Simulation summary

- AsNbSi [P4/nmm, No. 129]: DFT (r2SCAN) bulk elastic modulus 160 GPa
- AlGaInP3 [P3m1, No. 156]: PET-OMAD-S (machine-learned potential) bulk elastic modulus 75 GPa
- Mg2O6TiZr [R3, No. 146]: MACE-MPA-0 (machine-learned potential) bulk elastic modulus 146 GPa
- Pd [Fm-3m, No. 225]: DFT (PBEsol) bulk elastic modulus 204 GPa [lab value: bulk modulus 193.1 GPa (fcc, 298 K, derived from single-crystal elastic constants)]
- fcc Rh: DFT (PBE) bulk elastic modulus 258 GPa [lab value: bulk modulus 270.4 GPa (300 K)]
- Co2Fe3Mn [P4/mmm, No. 123]: PET-OMat-S (machine-learned potential) bulk elastic modulus 193 GPa
- Hf2CN [P4/mmm], on the lattice of Ti2CN: DFT (PBE) bulk elastic modulus 548 GPa
- B6Lu [Pm-3m, No. 221]: DFT (LDA) bulk elastic modulus 188 GPa
- normal spinel O4SnZn2: DFT (r2SCAN) bulk elastic modulus 174 GPa [lab value: bulk modulus 150 GPa (inverse cubic spinel, 300 K, high-pressure synchrotron powder XRD)]
- WC-type CTa: revPBE bulk elastic modulus 290 GPa [lab value: CTa (Fm-3m): bulk modulus 330 GPa]
- Ge4SeS3 [Pm-3m]: PET-OMat-S (machine-learned potential) bulk elastic modulus 56 GPa
- O2Ti(B): DFT (PBE) bulk elastic modulus 179 GPa [lab value: TiO2 (rutile, P42/mnm): bulk modulus 206 GPa]
- Mo3W [P2/m, No. 10]: DFT (PBEsol) bulk elastic modulus 291 GPa
- Ge [P43212]: DFT (PBE) bulk elastic modulus 52 GPa [lab value: bulk modulus 76 GPa (Ge-III, st12, pressure derivative fixed at 5, compression)]
- SeSnTe [P3m1, No. 156]: optB88-vdW bulk elastic modulus 48 GPa
- wurtzite HgTe, at the lattice parameters of CdTe: DFT (PBEsol) bulk elastic modulus 44 GPa [lab value: unstrained HgTe (zincblende, F-43m): bulk modulus 43 GPa]
- rocksalt NSc [Fm-3m, No. 225]: DFT (LDA) bulk elastic modulus 219 GPa [lab value: bulk modulus 221 GPa (powder, synchrotron XRD in a diamond anvil cell to 53.9 GPa)]
- CoFeO5Ti [Cm, No. 8]: PET-OMat-S (machine-learned potential) bulk elastic modulus 164 GPa
- MnTa2V [P2/m, No. 10]: vdW-DF-cx bulk elastic modulus 219 GPa
- CdFeTe2 [P-4m2]: MACE-MPA-0 (machine-learned potential) bulk elastic modulus 41 GPa
- Cd7SSe2Te4 [Cm, No. 8]: Stillinger-Weber (force field) bulk elastic modulus 48 GPa
- AsF5 [I4/m, No. 87]: PBE+D3(BJ) bulk elastic modulus 16 GPa
- BaSrZrSnO6 [P42/mmc]: rigid-ion Morse (force field) bulk elastic modulus 166 GPa
- Co5Pd [R32, No. 155]: SevenNet-0 (machine-learned potential) bulk elastic modulus 178 GPa